{"compound": "Rb2TlBiO3", "space_group": "R3m", "method": "HSE", "calculated band gap [eV]": 2.38}
{"compound": "Ruddlesden–Popper Sr3Ti2O7", "space_group": "#139", "method": "r2SCAN+rVV10", "calculated band gap [eV]": 2.36, "experiment": "band gap 3.2 eV (layered perovskite)"}
{"compound": "SrSb2O2(CO3)2", "space_group": "#37", "method": "HSE", "calculated band gap [eV]": 4.22}
{"compound": "niobium iridium germanide NbIrGe", "space_group": "#62", "method": "r²SCAN", "calculated band gap [eV]": 0.00}
{"compound": "CaH4As2O8", "space_group": "P-1", "method": "r²SCAN", "calculated band gap [eV]": 4.84}
{"compound": "radium cadmium arsenide RaCd2As2", "space_group": "#139", "method": "r²SCAN", "calculated band gap [eV]": 0.47}
{"compound": "rubidium silver chromium oxide RbAgCrO4", "space_group": "#164", "method": "r2SCAN+rVV10", "calculated band gap [eV]": 2.31}
{"compound": "LiAsSe2", "space_group": "#9", "method": "HSE", "calculated band gap [eV]": 1.34, "experiment": "band gap 1.11 eV (powder)"}
{"compound": "sodium scandium selenide NaScSe2", "space_group": "#156", "method": "HSE", "calculated band gap [eV]": 2.50}
{"compound": "rubidium lithium aluminum fluoride Rb2LiAlF6", "space_group": "#166", "method": "HSE", "calculated band gap [eV]": 9.70}
{"compound": "AgTa(BO3)2", "space_group": "R-3", "method": "r²SCAN", "calculated band gap [eV]": 3.17}
{"compound": "rubidium sodium tantalum oxide RbNaTa2O6", "space_group": "#25", "method": "DD-r2SCANH with spin-orbit coupling", "calculated band gap [eV]": 4.37}
{"compound": "lithium protactinium phosphide LiPaP2", "space_group": "#14", "method": "HSE06 with spin-orbit coupling", "calculated band gap [eV]": 0.51}
{"compound": "CsLi(NH2)2", "space_group": "#180", "method": "HSE", "calculated band gap [eV]": 3.81}
{"compound": "Ca3Sc(BO3)3", "space_group": "#40", "method": "r²SCAN", "calculated band gap [eV]": 4.41}
{"compound": "InTeI", "space_group": "#14", "method": "HSE", "calculated band gap [eV]": 2.41}
{"compound": "NaSr2SbO", "space_group": "Cmcm", "method": "r²SCAN", "calculated band gap [eV]": 1.57}
{"compound": "sodium thallium oxide NaTlO", "space_group": "#160", "method": "HSE", "calculated band gap [eV]": 1.69}
{"compound": "ZnMoO4", "space_group": "P2/c", "method": "HSE", "calculated band gap [eV]": 3.56, "experiment": "band gap 3.17 eV (powder, diffuse reflectance)"}
{"compound": "Hf7O10F8", "space_group": "P2/m", "method": "HSE", "calculated band gap [eV]": 5.70}
{"compound": "CsScW2O8", "space_group": "P-3m1", "method": "DD-r2SCANH with spin-orbit coupling", "calculated band gap [eV]": 7.78}
{"compound": "lanthanum germanide La4Ge3", "space_group": "#220", "method": "r2SCAN+rVV10", "calculated band gap [eV]": 0.00}
{"compound": "rubidium sodium thallium fluoride Rb2NaTlF6", "space_group": "#225", "method": "HSE", "calculated band gap [eV]": 5.74}
{"compound": "NaAg2SbCl6", "space_group": "#148", "method": "r2SCAN+rVV10", "calculated band gap [eV]": 3.35}